| Crystal | Space group | System | Functional | Remark | Ionization potential [eV] | observed |
|---|---|---|---|---|---|---|
| ordered In0.5Al0.5P | Pmc2_1 | (110) facet, 10.4 Å thin film | HSE03 | - | 5.80 | - |
| trigonal Te | - | (0001) facet, 11.9 Å thin film | WC | - | 5.28 | Te (P3121): ionisation energy 4.9 eV (photoemission threshold) |
| HfO2 | P42/nmc | (100) surface, 3.5 Å film | revPBE | - | 5.96 | - |
| SSr | - | (110)-oriented slab, thickness of about 8 Å, with substitution of the outermost Sr by Ca | PBEsol | - | 4.66 | - |
| scheelite-type BaO4W | - | (001) facet, 9.7 Å thin film | PBE | - | 6.94 | - |
| AsBeGeP | R3m | (11-20) facet, 7.5 Å thin film | LDA | - | 5.18 | - |
| Li2NbO6Ta | R-3 | (11-20) facet, 5.2 Å thin film | PBEsol | doubtful: the cells may differ in a second way, such as a distortion that only some of them made, so their differences needn't come from the stated change | 6.55 | - |
| AsN | - | nanosheet | LDA | - | 5.22 | - |
| LiGaO2 | Pna21 | (100) surface, 8.1 Å film | SCAN | - | 5.94 | - |
| stishovite (O2Si) | P4_2/mnm | (001) facet, 6.7 Å thin film | HSE06@PBE | - | 8.24 | O2Si (amorphous): ionisation energy 9.4 eV |
| α-GaGeTe | - | nanosheet, 2 layers thick | HSE06 | - | 4.96 | - |
| ZrO2 | P42/nmc | (100) surface, 3.6 Å film | PBEsol | - | 6.16 | - |
| ordered Mg0.5Zn0.5O | P3m1 | (11-20) facet, 8.2 Å thin film | revPBE | - | 5.62 | - |
| monoclinic GaTe | C2/m | sheet, 3 layers | PBE+D3(BJ) | - | 4.78 | GaTe (C2/m): ionisation energy 4.95 eV |
| ordered InTe0.5Se0.5 | Cm | nanosheet, 1 ML | HSE06@PBE | doubtful | 6.00 | - |
| CaC2-II | C2/c | (010) surface, 8.2 Å film | PBE0@PBE | - | 6.62 | - |
| AlH3 | R-3c | (11-20) facet, 4.5 Å thin film | AM05 | - | 6.12 | - |
| CaCl12Mg4Zn | - | nanosheet | PBE+D3(BJ) | - | 8.05 | - |
| O6Sr2TiZr | I4/m | (100) facet, 5.6 Å thin film | PBEsol | - | 5.42 | - |
| ThSiO4 | I41/amd | (110) surface, 5.0 Å film | PBEsol | - | 6.87 | - |
| CaBiS2F | P4/nmm | sheet, 2 layers | PBEsol+D3(BJ) | - | 4.98 | - |
| 3R-MoS2 | - | nanosheet, 2 layers thick | PBEsol | doubtful | 5.38 | MoS2 (2H monolayer, P63/mmc): ionisation energy 6.02 eV (monolayer, UPS) |
| Cu2O | Pn-3m | (111) surface, 7.5 Å film | PBEsol | - | 5.08 | ionisation energy 5.54 eV (cuprite, simple cubic, (111) face, 300 K, photoemission with 6 eV laser light) |
| BAlAsSb | R3m | (11-20) surface, 7.7 Å film | r2SCAN | - | 5.17 | - |
| HfS8Sn2Zr | Pm | nanosheet, 2 layers thick | PBE+D3(BJ) | - | 6.58 | - |
| gamma-N5P3 | - | (100) facet, 5.2 Å thin film | PBEsol | - | 6.75 | - |
| Ga3P2Sb | Imm2 | (010) facet, 18.2 Å thin film | r2SCAN+rVV10 | - | 4.76 | - |
| S4SnTi | Imma | (110) facet, 5.1 Å thin film | PBE | - | 6.06 | - |
| LaAgOS | P4/nmm | (100) surface, 8.1 Å film | PBE | - | 4.02 | - |
| MgO6Ta2 | P4_2/mnm | (001) facet, 13.8 Å thin film | PBE | - | 7.51 | - |
| Br2Na4O | I4/mmm | (001) facet, 21.8 Å thin film | PBE | doubtful: the cell may not be fully relaxed | 4.19 | - |
| gray As | R-3m | nanosheet, 1 ML | LDA | - | 5.45 | - |